Calculated properties

crystal; symmetry; system; theory; result; measured
RbZnInBr6; P312, trigonal; -; r2SCAN+D3(BJ)-ATM; theoretical minimum direct band gap 3.353 eV; -
Ag4IClBr2; I-4; -; HISS; "theoretical minimum direct band gap 3.004 eV; directionally averaged hole effective mass (harmonic mean) 0.701 mₑ; Hill shear modulus 4.42 GPa; VRH-averaged elastic modulus E 12.60 GPa; stiffness matrix element C11 32.09 GPa; stiffness matrix element C12 27.53 GPa"; -
Mg2Pb4Se5Te; P3m1, trigonal; -; evGW0@r2SCAN; theoretical minimum direct band gap 1.986 eV; -
chalcopyrite silver aluminium selenide; -; -; evGW0@PBEsol; theoretical minimum direct band gap 2.355 eV; band gap 2.5 eV
AgY2AsTe2; I-4m2, tetragonal; on the lattice of AgIn2AsTe2; mBEEF; theoretical minimum direct band gap 1.653 eV; -
gallium(II) telluride; R-3m, rhombohedral; -0.75% uniaxial strain along [11-20]; HSE06+D3(BJ); "theoretical minimum direct band gap 1.327 eV; strain energy 0.419 meV atom⁻¹; tension-positive uniaxial stress -0.600 GPa"; GaTe (P63/mmc): smallest direct gap 1.45 eV (film, optical transmission)
Na2K3Br5; C2/m, monoclinic; on the lattice of Na2Tl3Br5; GW (G₀W₀@r2SCAN); theoretical minimum direct band gap 6.851 eV; -
gallium sesquisulfide; R-3, rhombohedral; -; MS-B86bl; theoretical minimum direct band gap 0.889 eV; Ga2S3 (Cc): band gap 3.2 eV
Al2NP; P3m1, trigonal; +1% biaxial strain in the (0001) plane, other dimensions held; r2SCANh; theoretical minimum direct band gap 0.811 eV; -
Al4PAs2Sb; Pmm2, orthorhombic; -; HSE06; "theoretical minimum direct band gap 1.396 eV; directionally averaged hole effective mass (harmonic mean) 0.343 mₑ"; -
wurtzite gallium(III) nitride; P63mc, hexagonal; +1.5% shear strain between [0001] and [1-100]; PBEsol; theoretical minimum direct band gap 1.863 eV; unstrained GaN (2H, P63mc): band gap 3.44 eV (direct)
BaInGaTe4; P-42m; -; PBEsol; theoretical minimum direct band gap 0.477 eV; -
HgCdC4N4S4; I-4; +3% uniaxial strain along [100]; SCAN0; theoretical minimum direct band gap 4.598 eV; unstrained HgCdC4N4S4 (I-4): band gap 3.27 eV
spinel magnesium orthosilicate; -; -1.5% uniaxial strain along [111]; HSE06; theoretical minimum direct band gap 7.094 eV; unstrained Mg2SiO4 (forsterite, Pnma): band gap 8.7 eV (300 K, normal-incidence specular reflectance)
Ba4SnSiS8; Pm, monoclinic; -; HISS; theoretical minimum direct band gap 3.968 eV; -
CsLiAg2Te2; P-3m1; -; HSE06; theoretical minimum direct band gap 1.482 eV; -
RbYO2; R-3m, rhombohedral; -; HSE06@PBE; theoretical minimum direct band gap 5.495 eV; -
β-lead monoxide; Pbcm, orthorhombic; -; rVV10; theoretical minimum direct band gap 2.032 eV; PbO (P4/nmm): smallest direct gap 2.84 eV (300 K, optical absorption)
BaPdTe2O6; C2/c, monoclinic; -; LDA; theoretical minimum direct band gap 1.792 eV; -
In2AlSb3; P3m1, trigonal; -; HSE06; theoretical minimum direct band gap 0.790 eV; -
CaMg2P2O8; P-3, trigonal; on the lattice of SrMg2P2O8; RS-DDH; theoretical minimum direct band gap 8.787 eV; -
HfZr2S2Se4; P3m1, trigonal; +1.5% biaxial strain in the (0001) plane; HSE06+D3(BJ); "theoretical minimum direct band gap 1.596 eV; strain energy 4.963 meV atom⁻¹; half-trace of the in-plane stress tensor (compression negative) 2.256 GPa"; -
aluminum arsenide; P42/mnm, tetragonal; -; GW (G₀W₀@LDA); theoretical minimum direct band gap 2.054 eV; AlAs (zincblende, F-43m): smallest direct gap 3.14 eV (300 K, transmission)
Zr2PtS4Se2; P3m1, trigonal; -; HSE06+D3(BJ); theoretical minimum direct band gap 1.733 eV; -